zabuyelite (Li2CO3) in C2/c, No. 15, (001) facet, t_film = 11.5 Å | PBE0@PBE | electron affinity 0.40 eV
Ca2Be4As3P in P1, Se substituting for As (site 2 of 3), 1 in 15 | PBE (remark: doubtful) | substitution energy -0.06 eV
KNaTaNbO6 in Pmmm, No. 47 | PBE | volume 12.8 Å³ per atom
Ag-Cu-Ni-Sn compound AgCuNiSn in Pmn21, No. 31 | SevenNet-l3i5 (machine-learned potential) | shear modulus (Hill average) 26.45 GPa | Young's modulus (Hill average) 73.41 GPa
CsNiCl3-type CsCdBr3, (10-10) facet, t_film = 6.6 Å | HSE06@PBE | calculated band gap 4.33 eV [observed: bulk CsCdBr3 (P63/mmc): optical gap = 4.1 eV (experimental value quoted from earlier work)]
MoO3-II in P21/m, neutral O vacancy (site 2 of 3), 32-atom cell | r2SCAN+rVV10 | net spin moment of the cell 0.000 μB | largest spin moment on one atom 0.000 μB
Ga2Al2P3As in Cm, No. 8, (010) facet, t_film = 7.8 Å | HSE06@PBE | calculated smallest direct gap 2.566 eV
Hf2ZrS2Se4 in Cm, No. 8, two-dimensional crystal, N = 2 layers | TPSS | hole mass (harmonic mean over directions) 0.211 m_e
magnesium tin lead oxide Mg2SnPbO4 in I4mm, No. 107 | PBE+D3(BJ) | formation energy -1.75 eV per atom
Ta-Nb-Ru-Co compound TaNbRu3Co3 in P4mm, No. 99 | r2SCAN | calculated band gap 0.00 eV
tin oxide SnO2 in P3121, No. 152, (10-10) facet, t_film = 10.6 Å | PBE0@PBE | calculated smallest direct gap 3.573 eV [observed: bulk SnO2 (P42/mnm): band gap = 3.6 eV (300 K, optical)]
tantalum ruthenium nitride TaRuN in P4/nmm, No. 129 | PBE | density of states within about 0.4 eV of the Fermi level 0.689 states/eV per atom
platinum tin silicide Pt2SnSi in Pmn21, No. 31, (100) facet, t_film = 7.2 Å | r2SCAN (remark: doubtful: it includes the strain energy of another functional's geometry) | surface energy 1.28 J/m²
ruthenium palladium silicide RuPdSi4 in R-3m, No. 166, neutral missing ruthenium atom, supercell of 24 atoms | r2SCAN (remark: doubtful) | density of states within about 0.4 eV of the Fermi level 0.326 states/eV per atom
C in R-3m, No. 166, two-dimensional crystal, N = 4 layers | LDA (remark: doubtful) | work function 4.52 eV [observed: C (graphene, P63/mmc): work function = 4.34 eV (monolayer, film)]
Hf3C2N in I4/mmm, neutral C vacancy, 30-atom cell, from the pure elements | PBEsol | formation energy 1.53 eV